DFT results

crystal, symmetry, method, remark, result, measured
Ba₂NpS₆, I4̄m2, r2SCAN, the magnetic order is undecided, net magnetization 0.33 μB/atom, -
BiGaO₃, Cm, r2SCAN, -, electronic part of the relative permittivity (εel) 5.08; lowest zone-centre optical mode frequency 88 cm^-1; highest zone-centre phonon wavenumber with the longitudinal-optical (LO) correction 698 cm^-1; average frequency of the IR-active modes 110 cm^-1, -
γ0-lithium magnesium orthosilicate, -, r2SCAN, -, net magnetization 0.00 μB/atom, -
Br₂ClF, P2₁/m, "an independent-particle absorption spectrum (r2SCAN+rVV10, shifted to HSE06's gap)", -, birefringence at 589 nm 0.994; refractive index n (λ = 589 nm) 2.19; calculated blueshift of the optical absorption onset from the electronic band gap 0.30 eV, -
InN₃Ti₄, P6̄m2, r2SCAN, -, mass density 6.12 g/cm^3; energy relative to the most stable decomposition products 7 meV atom⁻¹; cohesion energy 6.02 eV/atom; DOS at the Fermi level 0.21 per eV per atom, -
Cl₄Cu₂NbO, C2/m, r2SCAN+D4, -, ΔEf -1.30 eV/atom, -
sodium niobate, R3m, r2SCAN, -, total (electronic + ionic) dielectric constant 57.1, "NaNbO3 (perovskite, Pbcm): static permittivity = 350"
CZTSe, Pmm2, r2SCAN+rVV10, -, ΔEf -0.43 eV/atom, Cu2ZnSnSe4 (I-4): formation enthalpy = -392 kJ/mol (calorimetry of direct synthesis from the elements)